{"compound": "Ge2 Hf1 Ni2", "space_group": "I4/mmm", "method": "PBEsol", "average volume per atom [Å3/atom]": 14.3}
{"compound": "Ag2 Al6 Co1 Ru1", "space_group": "P3m1", "system": "biaxial ε∥ = -2.4%, (10-10) plane", "method": "PBEsol", "average volume per atom [Å3/atom]": 15.3}
{"compound": "ordered Cd0.5Zn0.5Se", "space_group": "Amm2", "method": "PBEsol", "average volume per atom [Å3/atom]": 22.1}
{"compound": "ordered Zr0.5Ti0.5N", "space_group": "Cm", "method": "SevenNet-0 (machine-learned potential)", "average volume per atom [Å3/atom]": 11.0}
{"compound": "Ni1 Pt2 Zr1", "space_group": "I4/mmm", "method": "PBEsol", "average volume per atom [Å3/atom]": 15.1}
{"compound": "Al4 Ni2 Ta1 Ti1", "space_group": "Pmm2", "method": "HSE06", "average volume per atom [Å3/atom]": 14.3}
{"compound": "CuScSe2", "space_group": "P3m1", "method": "PET-OMat-S (machine-learned potential)", "average volume per atom [Å3/atom]": 21.3}
{"compound": "15R-ZnS", "space_group": "R3m", "system": "uniaxial strain ε = -0.75% along [0001]", "method": "PET-OMat-S (machine-learned potential)", "average volume per atom [Å3/atom]": 20.1, "lab value": "unstrained ZnS (15-layer polytype, R3m): volume = 19.85 Å³/atom (diffraction)"}